When B2AsP [P3m1] ((3,3) superlattice) is calculated with PBEsol, the atomic volume is 12.5 Å^3/atom. When RuCu4 [R-3m] is calculated with HSE06, the lowest q = 0 optical phonon frequency ν_opt (minus sign if imaginary) is 61.36 cm⁻¹. When WNi3 [Pm-3n] is calculated with r2SCAN, the Hill-averaged Poisson ratio is 0.395, the longitudinal wave speed c_L in a polycrystal is 5.234 km s⁻¹, the polycrystalline transverse sound velocity is 2.185 km s⁻¹ and the elastic Debye temperature θ_D is 323.3 K. When α-ThSi2-type lanthanum digermanide is calculated with HSE06, the computed VBM–CBM gap is 0.00 eV. Experiment gives LaGe2 (I41/amd) a band gap of 0 eV (ThSi2 type (tI12), a metal, no gap). We ran HSE06 on aluminium [Cmcm] (remark: without LO-TO splitting) and found that its highest phonon wavenumber at q = 0 (without LO–TO splitting) is 348 cm⁻¹. We ran PET-OMAD-S (machine-learned potential) on TiGa3N4 [Pm-3m] and found that its polycrystalline transverse sound velocity is 4.673 km s⁻¹ and its elastic Debye temperature θ_D is 728.5 K. We ran BLYP+D3 on BaSrLuBiO6 [F-43m] and found that its heat of formation is -2.62 eV/atom. We ran r2SCAN on TaZrMn4 [F-43m] (remark: doubtful) and found that its heat of formation is -0.02 eV/atom. When Ag2InSnSb2 [R3m] is calculated with PBEsol, the lowest q = 0 optical phonon frequency ν_opt (minus sign if imaginary) is 35.07 cm⁻¹. We ran EAM (force field) on CuAl2-type Ta2Ni [I4/mcm] and found that its atomic volume is 15.4 Å^3/atom. In experiments on it, the volume is 15.69 Å³/atom (diffraction). When Ba3Sc4O9 [R-3] is calculated with PBEsol, the static refractive index n(0) averaged over directions is 2.183 and the signed birefringence (n_ε − n_ω) is 0.069. When In2AlBSb4 [Amm2] is calculated with PBEsol, the bulk elastic modulus is 53 GPa. When PtPdSe4 [C2/m] ((100) plane strained biaxially by -0.75%) is calculated with rVV10 (remark: without LO-TO splitting), the highest phonon wavenumber at q = 0 (without LO–TO splitting) is 214 cm⁻¹. When Cs3RbN6I2 [P4] is calculated with r2SCAN, the ε_∞ (isotropic average) is 2.799, the static refractive index n(0) averaged over directions is 1.673 and the signed birefringence (n_ε − n_ω) is -0.107. We ran HSE06+D3 on Al3As3Si3SeS2 [P31m] and found that its volumetric mass density is 3.162 g/cc, its mean NN distance is 2.350 angstrom, its length of lattice vector a is 6.327 angstrom, its c is 8.075 angstrom, its mean separation ⟨d⟩ between sulfur and its 3 closest neighbors is 2.306 angstrom and its mean separation ⟨d⟩ between selenium and its 3 closest neighbors is 2.431 angstrom. When GeSb2Se4 [R-3m] (-0.75% [0001] uniaxial strain) is calculated with r2SCAN+rVV10, the atomic volume is 25.6 Å^3/atom. We ran LDA on Na2LaBiTe4 [P2/m] and found that its average electron effective mass is 0.23 m_e. We ran PET-OMAD-S (machine-learned potential) on PbAg2SiS3Se [P1] and found that its heat of formation is -0.41 eV/atom. We ran PBEsol on TaAu3 [P4/nmm] and found that its lowest q = 0 optical phonon frequency ν_opt (minus sign if imaginary) is 52.04 cm⁻¹. When K2CaI2Br2 [Cm] is calculated with HSE06, the computed VBM–CBM gap is 4.48 eV. When Sc2SbS [P-6m2] is calculated with r2SCAN, the electrical resistivity at 300 K is 32.8 μΩ cm. We ran r2SCAN on magnesium aluminium oxide [Cmcm] (-0.5% [001] uniaxial strain) and found that its lowest q = 0 optical phonon frequency ν_opt (minus sign if imaginary) is 116.5 cm⁻¹, its ε_∞ (isotropic average) is 3.087 and its static refractive index n(0) averaged over directions is 1.757. As measured, unstrained MgAl2O4 (Fd-3m) has an electronic permittivity of 2.96 (square of refractive index). As measured, unstrained MgAl2O4 (cubic spinel, Fd-3m) has a refractive index of 1.72 (ceramic). We ran PBEsol on YZrNi4Al2 [P-6m2] (remark: without LO-TO splitting) and found that its highest phonon wavenumber at q = 0 (without LO–TO splitting) is 351 cm⁻¹. We ran HSE06 on zinc-blende magnesium telluride and found that its atomic volume is 33.7 Å^3/atom. When MgTe (P63mc) is measured, the volume is 32.42 Å³/atom (diffraction). We ran optB88-vdW on LuTlSSe [P-6m2] (remark: doubtful: the cell isn't fully relaxed) and found that its computed direct band gap is 2.276 eV. We ran HISS on LiRh2In [Fm-3m] (remark: without LO-TO splitting) and found that its highest phonon wavenumber at q = 0 (without LO–TO splitting) is 390 cm⁻¹. We ran HSE06 on YIn2SbTe6 [Pm] and found that its computed direct band gap is 1.161 eV. When Sc2Te [I4/mmm] (-1.5% biaxial strain in the (001) plane) is calculated with PET-OMat-S (machine-learned potential), the lowest q = 0 optical phonon frequency ν_opt (minus sign if imaginary) is 86.07 cm⁻¹. We ran r2SCAN on CsScSeTe [R3m] and found that its direction-averaged hole mass m_h (harmonic mean) is 0.371 m_e. We ran PBEsol on Ga7P3Bi3Sb [R3m] and found that its electronic DOS in a window of about ±0.4 eV centered on the Fermi energy is 0.141 states/eV per atom. We ran PET-OMat-S (machine-learned potential) on Y2MnNi3Ge4 [C222] and found that its heat of formation is -0.64 eV/atom. When Ti3In3Al2 [P-62m] is calculated with r2SCAN+SOC, the electronic DOS in a window of about ±0.2 eV centered on the Fermi energy is 0.798 states/eV per atom.